First-principles data

With PBEsol, we obtain for the (11-20) surface of V3PO7 (R3m) (12.0 Å film) a magnetic moment of 0.5 Bohr magnetons per atom.
With MS0, we obtain for FeTa2O6 (C2/m) a magnetic moment of 0.4 Bohr magnetons per atom.
With HSE06, we obtain for CeGaO3 (Pnma) a magnetic moment of 0.2 Bohr magnetons per atom.
With LDA, we obtain for triclinic CuWO4 (P-1) (remark: not the ground state) a magnetic moment of 0.0 Bohr magnetons per atom.
Calculations on a (110)-oriented film of TiPt2Al (about 8 Å thick, with Ga for the outermost Al) with r²SCAN yield a magnetic moment of 0.2 Bohr magnetons per atom.
With PBEsol, we obtain for the (11-20) surface of BaIrPdO6 (P312) (5.2 Å film) a magnetic moment of 0.0 Bohr magnetons per atom.
Calculations on ordered PuOI0.5Cl0.5 (P4mm) with sX-LDA yield a magnetic moment of 1.7 Bohr magnetons per atom.
With LDA, we obtain for the (110) surface of Mn2Ag2AsS6 (C2/m) (15.2 Å film) (remark: not the ground state) a magnetic moment of 0.5 Bohr magnetons per atom.
With PBEsol+SOC, we obtain for CaFeNiAs2 (I-4m2) (remark: not the ground state) a magnetic moment of 0.4 Bohr magnetons per atom. In experiments on CaFeNiAs2 (alloy, I4/mmm), the saturation moment per atom is 0.04 μB (1.8 K, SQUID magnetization isotherm).
Calculations on a (101)-oriented film of Pt4Ag (about 10 Å thick ({531} on the underlying cubic axes), with Ni for the outermost Pt) with BEEF-vdW yield a magnetic moment of 0.2 Bohr magnetons per atom.
With HSE06, we obtain for the (110) surface of MnAu2Zn (Fm-3m) (8.9 Å film) a magnetic moment of 1.2 Bohr magnetons per atom.
With HSE06, we obtain for the (100) surface of Mn4Co3Ni (I4/mmm) (8.0 Å film) a magnetic moment of 2.6 Bohr magnetons per atom.
With PBEsol+SOC, we obtain for the (11-20) surface of LiErS2 (R-3m) (3.9 Å film) a magnetic moment of 0.7 Bohr magnetons per atom.
With r²SCAN, we obtain for the (010) surface of Y2FeNiGe4 (Amm2) (6.1 Å film) (remark: doubtful) a magnetic moment of 0.3 Bohr magnetons per atom.
Calculations on the (11-20) surface of Dy2O2S (P-3m1) (3.8 Å film) with PBEsol yield a magnetic moment of 2.0 Bohr magnetons per atom.
Calculations on Sc2MnGe2 (P4/mbm) with HISS (remark: not the ground state) yield a magnetic moment of 0.9 Bohr magnetons per atom.